At the PET-MAD-S 1.6 (machine-learned potential) level, Sn4CuAu3 (#164) shows a volume of 22 Å³/atom.
According to GGA-PBE, MnTe2 (#205) (remark: doubtful) has a volume of 26 Å³/atom.
At the PET-MAD-S 1.6 (machine-learned potential) level, Ta3Nb2Si3C2 (#44) shows a volume of 14 Å³/atom.
At the MACE-MPA-0+D3(BJ) (machine-learned potential) level, ordered K0.5Li0.5BiAlTaO6 (#107) shows a volume of 12 Å³/atom.
According to GGA-PBEsol, CdSnHg2TeS3 (#139) has a volume of 23 Å³/atom.
At the GGA-PBE level, MoP2 (#12) shows a volume of 15 Å³/atom.
According to PET-OMAD-S+D3(BJ) (machine-learned potential), Zn2NCl (#156) has a volume of 16 Å³/atom.
At the PET-OMat-S (machine-learned potential) level, Co4CuAg3 (P-6m2) shows a volume of 14 Å³/atom.
According to SevenNet-l3i5 (machine-learned potential), FeSi (#194) has a volume of 11 Å³/atom.
According to PET-OMat-S (machine-learned potential), Cs2TaCl6 (#225) has a volume of 33 Å³/atom. In experiments on Cs2TaCl6 (Fm-3m), the volume is 30.10 Å³/atom (200 K, diffraction).
According to PET-MAD-S 1.6 (machine-learned potential), ThGe2 (#141) has a volume of 22 Å³/atom.
At the PET-OMat-S (machine-learned potential) level, Ti3HfCN3 (#160) shows a volume of 10 Å³/atom.